First-principles data

When Na4P2O7 (P2_12_12_1) is calculated with r2SCAN, the ratio of bulk modulus to shear modulus is 1.88, the speed of sound (longitudinal) is 5.70 km s⁻¹, the S-wave velocity V_S is 3.18 km s⁻¹, the Debye velocity is 3.54 km s⁻¹, the θ_Debye is 449 K and the amorphous limit of the lattice thermal conductivity is 1.2 W/(m K).
When YbBi2 (Cmcm) is calculated with r²SCAN+rVV10 (remark: metallic, and in good metals electrons carry most of the heat), the ratio of bulk modulus to shear modulus is 2.32, the speed of sound (longitudinal) is 2.63 km s⁻¹, the S-wave velocity V_S is 1.37 km s⁻¹, the Debye velocity is 1.54 km s⁻¹, the θ_Debye is 148 K and the amorphous limit of the lattice thermal conductivity is 0.31 W/(m K). Experimentally, it has a Debye temperature of 148 K (calorimetric, T^3 term of low-temperature heat capacity).
We ran r²SCAN+U on CaVF5 (P2_1/c) and found that its ratio of bulk modulus to shear modulus is 1.93, its speed of sound (longitudinal) is 5.53 km s⁻¹, its S-wave velocity V_S is 3.06 km s⁻¹, its Debye velocity is 3.41 km s⁻¹, its θ_Debye is 420 K and its amorphous limit of the lattice thermal conductivity is 1.1 W/(m K).
When Sr2Ga7Si (P-4m2) is calculated with r2SCAN (remark: metallic, and in good metals electrons carry most of the heat), the ratio of bulk modulus to shear modulus is 2.00, the speed of sound (longitudinal) is 4.25 km s⁻¹, the S-wave velocity V_S is 2.33 km s⁻¹, the Debye velocity is 2.59 km s⁻¹, the θ_Debye is 280 K and the amorphous limit of the lattice thermal conductivity is 0.65 W/(m K).
We ran r2SCAN on CoCr2Se3S (Cm) and found that its ratio of bulk modulus to shear modulus is 1.56, its speed of sound (longitudinal) is 4.75 km s⁻¹, its S-wave velocity V_S is 2.79 km s⁻¹, its Debye velocity is 3.10 km s⁻¹, its θ_Debye is 350 K and its amorphous limit of the lattice thermal conductivity is 0.83 W/(m K).
When Ba3MgFe2O9 (P-3m1) is calculated with r²SCAN+U, the ratio of bulk modulus to shear modulus is 1.61, the speed of sound (longitudinal) is 6.03 km s⁻¹, the S-wave velocity V_S is 3.52 km s⁻¹, the Debye velocity is 3.90 km s⁻¹, the θ_Debye is 500 K and the amorphous limit of the lattice thermal conductivity is 1.3 W/(m K).
When Na2CeSb2Se6 (C2/m) is calculated with r²SCAN+rVV10, the ratio of bulk modulus to shear modulus is 1.70, the speed of sound (longitudinal) is 3.40 km s⁻¹, the S-wave velocity V_S is 1.95 km s⁻¹, the Debye velocity is 2.17 km s⁻¹, the θ_Debye is 213 K and the amorphous limit of the lattice thermal conductivity is 0.44 W/(m K).
We ran r²SCAN+rVV10 on CaGaSb (Pnma) and found that its ratio of bulk modulus to shear modulus is 1.70, its speed of sound (longitudinal) is 4.12 km s⁻¹, its S-wave velocity V_S is 2.37 km s⁻¹, its Debye velocity is 2.63 km s⁻¹, its θ_Debye is 259 K and its amorphous limit of the lattice thermal conductivity is 0.54 W/(m K).
When yttrium borate (P-1) is calculated with r2SCAN, the ratio of bulk modulus to shear modulus is 1.90, the speed of sound (longitudinal) is 6.64 km s⁻¹, the S-wave velocity V_S is 3.69 km s⁻¹, the Debye velocity is 4.11 km s⁻¹, the θ_Debye is 548 K and the amorphous limit of the lattice thermal conductivity is 1.6 W/(m K).
We ran r2SCAN on Ca3SeO6 (P2_1/c) and found that its ratio of bulk modulus to shear modulus is 1.86, its speed of sound (longitudinal) is 7.52 km s⁻¹, its S-wave velocity V_S is 4.21 km s⁻¹, its Debye velocity is 4.69 km s⁻¹, its θ_Debye is 608 K and its amorphous limit of the lattice thermal conductivity is 1.7 W/(m K).
When La6ZnIn (I4/mmm) is calculated with r2SCAN (remark: metallic, and in good metals electrons carry most of the heat), the ratio of bulk modulus to shear modulus is 1.80, the speed of sound (longitudinal) is 3.08 km s⁻¹, the S-wave velocity V_S is 1.74 km s⁻¹, the Debye velocity is 1.94 km s⁻¹, the θ_Debye is 178 K and the amorphous limit of the lattice thermal conductivity is 0.35 W/(m K).
When Sn3AsTeS (P2_1/m) is calculated with r²SCAN+rVV10 (remark: metallic, and in good metals electrons carry most of the heat), the ratio of bulk modulus to shear modulus is 2.44, the speed of sound (longitudinal) is 2.99 km s⁻¹, the S-wave velocity V_S is 1.54 km s⁻¹, the Debye velocity is 1.72 km s⁻¹, the θ_Debye is 164 K and the amorphous limit of the lattice thermal conductivity is 0.34 W/(m K).